GeSSe, two-dimensional structure / r2SCAN+rVV10 / electron affinity (EA) 5.7 eV
orthorhombic TiAl₂ (space group Cmmm, orthorhombic), [001] axis strained uniaxially by +1.5% / MEAM (force field) / cell volume per atom 17 Å³ per atom [experiment: unstrained TiAl2 (Cmmm): volume 16.09 Å³/atom (diffraction)]
Ga2AlSb3 (space group I-4m2), -3% biaxial strain in the (001) plane / PBEsol / E(ε) − E(0) 14.68 meV atom⁻¹ / mean in-plane stress (negative in compression) -2.778 GPa
δ-NbNi₃, -0.75% biaxial strain parallel to (001) / PBEsol / electronic density of states near the Fermi level (within about 0.2 eV) 0.630 states/eV per atom / E(ε) − E(0) 1.780 meV atom⁻¹ / mean in-plane stress (negative in compression) -2.949 GPa